Simulation summary

We ran hybrid DFT (HSE06) on beta-B2HfO5 and found that its elastic stiffness coefficient c33 is 464 GPa, its elastic stiffness coefficient c44 is 160 GPa and its elastic stiffness coefficient c66 is 132 GPa. We ran r2SCAN+rVV10 on CsCl-type ClH4N (P-43m, no. 215) and found that its elastic stiffness coefficient c33 is 50.0 GPa, its elastic stiffness coefficient c44 is 15.8 GPa and its elastic stiffness coefficient c66 is 15.8 GPa. Experimentally, CuZn (Pm-3m) has a C44 of 82 GPa (B2, single crystal, 298 K). We ran HSEsol on β-brass (CuZn) (Pm-3m, no. 221) and found that its elastic stiffness coefficient c33 is 141 GPa, its elastic stiffness coefficient c44 is 100 GPa and its elastic stiffness coefficient c66 is 100 GPa. Experiment gives W (Im-3m) a C44 of 160 GPa (bcc). We ran OFR2 on W and found that its elastic stiffness coefficient c33 is 552 GPa, its elastic stiffness coefficient c44 is 151 GPa and its elastic stiffness coefficient c66 is 151 GPa. When intermetallic AuGa2 (Fm-3m, no. 225) is calculated with optB88-vdW, the elastic stiffness coefficient c33 is 77.6 GPa, the elastic stiffness coefficient c44 is 19.9 GPa and the elastic stiffness coefficient c66 is 19.9 GPa. In the lab, B2Re (P63/mmc) shows a C33 of 1023 GPa (hexagonal B2Re type, 295 K, resonant ultrasound spectroscopy), a C44 of 269 GPa (hexagonal B2Re type, 295 K, resonant ultrasound spectroscopy) and a C66 of 241 GPa (hexagonal B2Re type, 295 K, resonant ultrasound spectroscopy). When hexagonal B2Re is calculated with B3LYP, the elastic stiffness coefficient c33 is 1038 GPa, the elastic stiffness coefficient c44 is 254 GPa and the elastic stiffness coefficient c66 is 250 GPa. When orthorhombic AlO3Sm is calculated with r2SCAN+rVV10, the elastic stiffness coefficient c33 is 417 GPa, the elastic stiffness coefficient c44 is 154 GPa and the elastic stiffness coefficient c66 is 149 GPa. When benitoite (BaO9Si3Ti) is calculated with HSEsol, the elastic stiffness coefficient c33 is 235 GPa, the elastic stiffness coefficient c44 is 61.8 GPa and the elastic stiffness coefficient c66 is 65.2 GPa.